r2SCAN+D3(BJ) run on beta-MgCl₂ finished: incompressibility = 25 GPa
MACE-MPA-0 (machine-learned potential) run on rhombohedral TiHfCN (R-3m, #166) finished: incompressibility = 262 GPa
GFN1-xTB (tight binding) run on W2HfMoS4Se4 (Pm) (remark: doubtful: it relaxed to a cell whose proportions differ from the given one's by over 8%) finished: incompressibility = 52 GPa
DFT-PBE run on cubic SnSi₃C₄ (P-43m, #215) finished: incompressibility = 187 GPa
rev-vdW-DF2 run on trigonal Mg₃ICl₅ (P31m, #157) finished: incompressibility = 19 GPa
PET-OMat-S+D3(BJ) (machine-learned potential) run on trigonal Tl₃Al₃P₃SbAs₂ (P31m, #157) finished: incompressibility = 58 GPa
SevenNet-0 (machine-learned potential) run on triclinic HfW₃O₈ (P1, #1) (remark: doubtful: it relaxed to a cell whose proportions differ from the given one's by over 8%) finished: incompressibility = 170 GPa
MACE-MPA-0 (machine-learned potential) run on SnGeSeTe (R3m) finished: incompressibility = 28 GPa
SevenNet-l3i5 (machine-learned potential) run on monoclinic Pt₁₂PdAu₂ (C2/m, #12) finished: incompressibility = 228 GPa
DFT-PBEsol run on bcc W finished: incompressibility = 324 GPa; vs experimental value: bulk modulus 299 GPa (single crystal, from elastic constants)
MACE-MPA-0 (machine-learned potential) run on monoclinic Ga₆P₅As (C2, #5) finished: incompressibility = 80 GPa
PET-OMat-S (machine-learned potential) run on cubic NaZnH₃ (Pm-3m, #221) finished: incompressibility = 49 GPa
DFT-PBE run on tetragonal BiSi₂TaO₈ (I-4m2, #119) finished: incompressibility = 186 GPa
DFT-PBE run on rock-salt TaC (Fm-3m, #225) finished: incompressibility = 325 GPa; vs experimental value: bulk modulus 344 GPa (room-temperature experiment of Brown et al. 1966)
PET-MAD-S 1.6 (machine-learned potential) run on monoclinic K₆Au₂Si₅Ge₃ (Pm, #6) finished: incompressibility = 23 GPa
DFT-PBEsol run on Li2AgNbS4 (P-42m) finished: incompressibility = 16 GPa
Stillinger-Weber (force field) run on monoclinic CdZn₅S₄Te₂ (Cm, #8) finished: incompressibility = 81 GPa
PET-OMAD-S (machine-learned potential) run on hexagonal Hf₅ZrN₆ (P-6m2, #187) finished: incompressibility = 244 GPa
PET-MAD-S 1.6 (machine-learned potential) run on orthorhombic AlGa₃Sb₃Bi (Pmm2, #25) finished: incompressibility = 47 GPa
DFT-PBE run on YLuTa2O8 (P2) finished: incompressibility = 74 GPa
PET-MAD-S 1.6 (machine-learned potential) run on monoclinic TaAsP (Cm, #8) finished: incompressibility = 136 GPa
MACE-MPA-0 (machine-learned potential) run on AlGa5N6 (P31m) finished: incompressibility = 158 GPa
PET-OMat-S (machine-learned potential) run on monoclinic HfZr₇C₆N₂ (C2/m, #12) finished: incompressibility = 222 GPa
DFT-PBE run on L12 Ni₃Fe finished: incompressibility = 197 GPa